DyIrSi (Pnma)
functional: r2SCAN
average volume per atom: 18 Å³/atom
experiment: volume = 17.72 Å³/atom (diffraction)

monoclinic Ag3TcBr2F6 (C2/m)
functional: r2SCAN
average volume per atom: 18 Å³/atom

rhombohedral YAlH6 (R-3m)
functional: r2SCAN
average volume per atom: 8 Å³/atom

tetragonal HfCu4Al8 (I4/mmm)
functional: r2SCAN
average volume per atom: 14 Å³/atom

orthorhombic P (phosphorus) (Amm2)
functional: r2SCAN+rVV10
average volume per atom: 21 Å³/atom
experiment: P (Cmce): volume = 19.03 Å³/atom (293 K, diffraction)

triclinic Y6O5F8 (P1)
functional: r2SCAN
average volume per atom: 13 Å³/atom

monoclinic CsSb2O4(PO4) (C2/m)
functional: r2SCAN
average volume per atom: 16 Å³/atom
experiment: volume = 15.97 Å³/atom (diffraction)

rhombohedral PtAg2Au (R-3m)
functional: r2SCAN
average volume per atom: 17 Å³/atom

La2Pt4ZnGe3 (P-4m2)
functional: r2SCAN
average volume per atom: 19 Å³/atom

Ta3IrN (Cmcm)
functional: r2SCAN
average volume per atom: 15 Å³/atom

hexagonal Y6RuTe2 (P-62m)
functional: r2SCAN+rVV10
average volume per atom: 27 Å³/atom

Eu3As2S8 (R-3c)
functional: r2SCAN+rVV10
average volume per atom: 25 Å³/atom
experiment: volume = 26.34 Å³/atom (293 K, diffraction)

hexagonal YRh3Zn2 (P6/mmm)
functional: r2SCAN
average volume per atom: 17 Å³/atom

monoclinic CrF5 (chromium pentafluoride) (P2_1)
functional: r2SCAN+U+rVV10
average volume per atom: 13 Å³/atom

orthorhombic MnPd8Sb2 (Imm2)
functional: r2SCAN
average volume per atom: 16 Å³/atom

orthorhombic Y2RhPtGa4 (Amm2)
functional: r2SCAN
average volume per atom: 18 Å³/atom